DFT results

Q: What does DFT-PBEsol give for Ba2VMoO6 (Fm-3m) (at a pressure of 10 GPa)?
A: The density of states within about 0.2 eV of the Fermi level is 0.332 states/eV per atom.

Task: estimate the DFT-r2SCAN result for FeNi (R-3m).
Answer: density of states within about 0.2 eV of the Fermi level 0.929 states/eV per atom, mean Fermi velocity 3.588 10⁵ m/s, spin polarisation near the Fermi level -71.05 % and largest spin moment on one atom 2.840 μB
When FeNi (alloy, Fm-3m) is measured, the ordered moment is 2.6 μB (for Fe, neutron diffuse scattering).

Q: What does DFT-HSE06 give for Co5Al4Sn (P4/mmm)?
A: The density of states within about 0.2 eV of the Fermi level is 0.176 states/eV per atom.

Task: estimate the GAM result for Ru6CoCu (Pm-3) (on the lattice of Ru6CoAg).
Answer: density of states within about 0.2 eV of the Fermi level 1.410 states/eV per atom, spin polarisation near the Fermi level 5.75 % and largest spin moment on one atom 1.979 μB